DFT results

| Compound | Symmetry | measured | Theory | Remark | ΔH$_{f}$ [eV per atom] |
|---|---|---|---|---|---|
| Co$_{2}$Mn$_{6}$CN | No. 123 | - | revPBE | doubtful: it includes the strain energy of another functional's geometry | -0.05 |
| dititanium nitride (Ti$_{2}$N) | No. 166 | Ti2N (P42/mnm): formation enthalpy = -397.4 kJ/mol (handbook value quoted as experimental) | DFT (PBE) | - | -1.26 |
| CuCoNbO4 | P4122 | - | PBE+U | - | -1.97 |
| Ni$_{2}$CN | No. 123 | - | DFT (LDA) | - | 0.69 |